DFT results

compound, space group, system, method, result, observed
Cs2NaInCl6, Fm-3m, -0.8% biaxial strain in the (001) plane, optB88-vdW, average electron effective mass 0.44 m_e, -
MoTe2, -, "sheet, +1.6% uniaxial strain in its plane, at right angles to a shortest lattice vector, other dimensions held", CHGNet 0.3.0+D3(BJ) (machine-learned potential), ΔE vs. the undeformed cell 1.915 meV/atom; uniaxial stress (tension positive) 1.063 N/m, -
Mg3CdZn2O6, "Cm, monoclinic", "(001) biaxial strain, ε = -1%", SevenNet-0 (machine-learned potential), volume per atom 13 A^3/atom, -
SiO2, "I41/amd, tetragonal", -, WC, "theoretical direct gap E_g,dir 6.273 eV", "SiO2 (P42/mnm): optical gap = 8.75 eV (single crystal, 290 K, optical absorption threshold)"
SnSb2O6, "R3, rhombohedral", -, DFT-PBEsol, a-axis length 5.641 Å; c lattice constant 14.73 Å; calculated density 5.623 g/cc; mean nearest-neighbour (NN) spacing 2.039 Å, -
D022 TaAl3, -, at 8 GPa, DFT-PBEsol, volume per atom 15 A^3/atom, "TaAl3 (I4/mmm) at ambient pressure: volume = 15.75 Å³/atom (293 K, diffraction)"
Ti3Mo3Co7, "R3m, rhombohedral", "(11-20) biaxial strain, ε = -0.75%", DFT-PBEsol, volume per atom 12 A^3/atom, -
Ga2Al2SbAs3, "Cm, monoclinic", "(010) biaxial strain, ε = +2.25%", DFT-PBE, a-axis length 14.04 Å; b lattice parameter 4.098 Å; c lattice constant 7.335 Å; calculated density 4.314 g/cc; mean nearest-neighbour (NN) spacing 2.535 Å; shortest center-to-vertex distance in the Ga coordination polyhedron 2.508 Å, -